At the PBE level, 4H-SiC [P63mc] (+1.5% biaxial strain in the (0001) plane) shows a lattice strain Δd/d<sub>0</sub> of the (0001) planes of -0.273 %. According to LDA, cubic tellurium [No. 221] (+1.12% shear, axes [100] and [001]) has a density of states N(E) averaged over approximately E<sub>F</sub> ± 0.2 eV of 0.535 states/eV per atom, an average Fermi velocity of 16.28 10⁵ m/s, a strain energy of -0.015 meV per atom and a shear stress of 0.013 GPa. At the SevenNet-0 (machine-learned potential) level, TiNi2Sb [P63/mmc] shows a min. optical phonon freq. at Γ (imag. as negative) of 40.04 cm^-1. At the HSE06@PBE level, trigonal ordered InSe<sub>0.75</sub>S<sub>0.25</sub> [No. 156] shows a theoretical minimum direct band gap of 0.998 eV. At the PET-MAD-S 1.6 (machine-learned potential) level, monoclinic Ti<sub>3</sub>MoSi<sub>3</sub>Ge [No. 6] (ε<sub>biax</sub> = -1.5% in the (001) plane) shows a cell volume per atom of 14.6 A^3/atom. According to PBEsol, monoclinic Pt<sub>6</sub>STe<sub>5</sub> [No. 8] (+1.8% shear, axes [100] and [010]) has a ⟨d<sub>NN</sub>⟩ of 2.505 Å, a smallest first-neighbour distance of sulfur of 2.342 Å and a maximum first-shell S–neighbour separation r<sub>max</sub> of 2.345 Å. At the r2SCAN level, HfZrNbN3 [I4mm] (-1% biaxial strain in the (110) plane) shows a theoretical band gap of 0.00 eV. According to PBE, a 2D sheet of VHfPTe<sub>2</sub> has a vacuum work function of 4.81 eV. According to WC, hexagonal actinium iodide [No. 176] has a conduction-band effective mass of 0.74 m0. At the PW91 level, tetragonal ZrSiC<sub>2</sub> [No. 123] shows a theoretical band gap of 0.00 eV. At the PBE level, cubic W-Fe-Ni compound W<sub>6</sub>FeNi [No. 200] shows a density of 16.91 g/cm^3, a ⟨d<sub>NN</sub>⟩ of 2.531 Å, an a of 4.927 Å and a ⟨d<sub>NN</sub>⟩ (W site, 14-fold coordination) of 2.863 Å. At the CHGNet 0.3.0 (machine-learned potential) level, MgCu2SnS4 [I-4] (+0.75% uniaxial strain along [001]) shows a strain energy of 0.052 meV per atom and a uniaxial tensile stress (negative in compression) of 0.106 GPa. According to GFN1-xTB (tight binding), wurtzite copper(I) chloride has a cell volume per atom of 20.9 A^3/atom. Experiment gives it a volume of 21.25 Å³/atom (diffraction). At the r2SCAN level, trigonal lithium vanadium fluoride Li<sub>2</sub>VF<sub>6</sub> [No. 164] shows a net magnetization of 0.11 μB/atom. At the PBE level, orthorhombic Mn-Pd-Pt-Ni compound MnPdPtNi [No. 47] (in the MnCoPtNi lattice) (remark: doubtful) shows a net magnetization of 1.11 μB/atom. According to LDA, trigonal ScBN<sub>2</sub> [No. 156] (remark: doubtful: it includes the strain energy of another functional's geometry) has an enthalpy of formation of -0.93 eV per atom. At the non-SCC DFTB (tight binding) level, cubic silica [No. 227] (ε<sub>biax</sub> = -1% in the (110) plane) shows a cell volume per atom of 16.0 A^3/atom. As measured, unstrained SiO2 (Fd-3m) has a volume of 15.04 Å³/atom (diffraction). At the LDA (VWN)+SOC level, rhombohedral mercury bismuth bromide Hg<sub>2</sub>BiBr [No. 166] shows a density of states N(E) averaged over approximately E<sub>F</sub> ± 0.2 eV of 0.542 states/eV per atom and an average Fermi velocity of 4.217 10⁵ m/s. At the LDA level, rhombohedral Ni-Au-Cu-Sn compound Ni<sub>4</sub>AuCuSn<sub>2</sub> [No. 166] shows an enthalpy of formation of -0.17 eV per atom. According to PBE, SiGe3O8 [C2/m] has a ⟨d<sub>NN</sub>⟩ (Si site, 6-fold coordination) of 1.825 Å. According to PBE, polar orthorhombic zirconia (ε<sub>biax</sub> = +1% in the (001) plane) has a cell volume per atom of 11.8 A^3/atom. Experiment gives unstrained ZrO2 (Pca21) a volume of 11.28 Å³/atom (diffraction). At the PBE+U level, monoclinic copper chromium nickel oxide Cu<sub>2</sub>CrNiO<sub>4</sub> [No. 13] shows an a of 5.982 Å, a b-axis length of 6.080 Å, a unit-cell parameter c of 5.241 Å and a lattice parameter β (conventional cell) of 107.4 °. At the PET-OMat-S (machine-learned potential) level, Cu2Al2SSe3 [C2] shows a bulk modulus B<sub>0</sub> of 69 GPa. At the HSE06@PBE level, a 2D sheet of ordered Sn<sub>0.75</sub>Ge<sub>0.25</sub>O shows an electron affinity of 2.44 eV. According to LDA, trigonal In<sub>4</sub>B<sub>2</sub>N<sub>3</sub>P<sub>3</sub> [No. 156] has a theoretical band gap of 0.00 eV. At the LDA level, a sheet of BiSbSe2Te shows a theoretical minimum direct band gap of 1.161 eV. According to PBEsol, chalcopyrite MgSiN2 [I-42d] (-1.2% biaxial strain in the (001) plane) (remark: without LO-TO splitting) has a maximum zone-center phonon frequency (no LO-TO splitting) of 870 cm^-1. Experiment gives unstrained MgSiN2 (wurtzite-derived orthorhombic, Pna21) a highest zone-centre phonon of 1026 cm⁻¹ (powder, Raman). At the PET-OMAD-S (machine-learned potential) level, monoclinic Ti-W-Ta compound TiWTa<sub>2</sub> [No. 12] (C2/m ordered phase, 67% dissimilar pairs) shows an enthalpy of formation of 0.01 eV per atom. According to WC, orthorhombic lead cadmium selenide PbCd<sub>4</sub>Se<sub>5</sub> [No. 44] (ε<sub>biax</sub> = +0.75% in the (010) plane) has a direction-averaged hole mass m<sub>h</sub> (harmonic mean) of 1.719 m0. According to PBEsol, monoclinic ordered Sr<sub>0.5</sub>Ca<sub>0.5</sub>Cd<sub>2</sub>Bi<sub>2</sub> [No. 10] (ε<sub>biax</sub> = -1.5% in the (001) plane) (remark: doubtful: the average over energy may be far from the value at the Fermi level itself, and can even change the other way) has a density of states N(E) averaged over approximately E<sub>F</sub> ± 0.2 eV of 0.053 states/eV per atom. According to PBEsol, tetragonal Th-Al compound Th<sub>3</sub>Al<sub>2</sub> [No. 127] has an enthalpy of formation of -0.21 eV per atom. According to PBEsol, trigonal tantalum tungsten molybdenum nitride TaW<sub>2</sub>Mo<sub>3</sub>N<sub>6</sub> [No. 156] (ε<sub>biax</sub> = -0.75% in the (11-20) plane) has an a of 2.945 Å, a unit-cell parameter c of 18.57 Å, a density of 10.86 g/cm^3, a ⟨d<sub>NN</sub>⟩ of 1.961 Å, a smallest first-neighbour distance of molybdenum of 1.942 Å and a maximum first-shell Mo–neighbour separation r<sub>max</sub> of 2.050 Å.